According to DFT-r2SCAN, BaPd₅ [P6/mmm, hexagonal] has a formation energy of -0.36 eV per atom.

At the r2SCAN+U+rVV10 level, MnSbF₈ [P1̄, triclinic] shows a formation energy of -2.53 eV per atom.

At the DFT-r2SCAN level, CuBS2 [P21/c] shows a formation energy of -0.33 eV per atom.

At the r2SCAN+rVV10 level, sodium yttrium chloride (Na₃YCl₆) [Fm3̄m, cubic] shows a formation energy of -2.20 eV per atom.

According to DFT-PBEsol, NaCo₂O₄ [P2₁/m, monoclinic] has a formation energy of -1.32 eV per atom.

According to r2SCAN+rVV10, CuTeSeCl [P21/c] has a formation energy of -0.40 eV per atom.

At the DFT-r2SCAN level, VFeP₂ [Pmn2₁, orthorhombic] shows a formation energy of -0.63 eV per atom.

At the r2SCAN+U level, Hg₂NiWO₆ [P1̄, triclinic] shows a formation energy of -1.21 eV per atom.

According to DFT-r2SCAN, Ca₃YGeSi₅ [Amm2, orthorhombic] has a formation energy of -0.57 eV per atom.

According to r2SCAN+rVV10, MgBe₂Se₃ [Cmc2₁, orthorhombic] has a formation energy of -1.06 eV per atom.

According to DFT-r2SCAN, PtSeS [P3m1, trigonal] has a formation energy of -0.44 eV per atom.

At the DFT-r2SCAN level, Fe₃Co₄Al [P4/mmm, tetragonal] shows a formation energy of -0.31 eV per atom.

According to DFT-r2SCAN, MoIrSi [Pnma, orthorhombic] has a formation energy of -0.57 eV per atom.

At the r2SCAN+rVV10 level, CuTeCl [Pm, monoclinic] shows a formation energy of -0.40 eV per atom.

At the DFT-PBE level, CsNbN2 [Fd-3m] shows a formation energy of -0.80 eV per atom.

At the r2SCAN+rVV10 level, ScHf₃N₅ [Cm, monoclinic] shows a formation energy of -2.02 eV per atom.

At the DFT-r2SCAN level, YScCu2Ge2 [P-3m1] shows a formation energy of -0.72 eV per atom.

At the r2SCAN+U level, Cr₂VO₇ [P6₃, hexagonal] shows a formation energy of -2.05 eV per atom.

At the PBE0 level, K₂ThF₆ [P3̄1m, trigonal] shows a formation energy of -3.70 eV per atom.

According to DFT-r2SCAN, Zr₂Ir [Fd3̄m, cubic] has a formation energy of -0.69 eV per atom.

According to DFT-r2SCAN, TlNpO₃ [Pm3̄m, cubic] has a formation energy of -2.54 eV per atom.

According to DFT-r2SCAN, Sm₂SnS₅ [Pbam, orthorhombic] (without spin polarization) has a formation energy of -1.69 eV per atom.

At the r2SCAN+rVV10 level, NaSe [P63/mmc] shows a formation energy of -0.99 eV per atom. In the lab, it shows a formation enthalpy of -193.9 kJ/mol (reaction calorimetry in liquid ammonia).

At the r2SCAN+rVV10 level, Li11Bi2I5 [R3m] shows a formation energy of -1.01 eV per atom.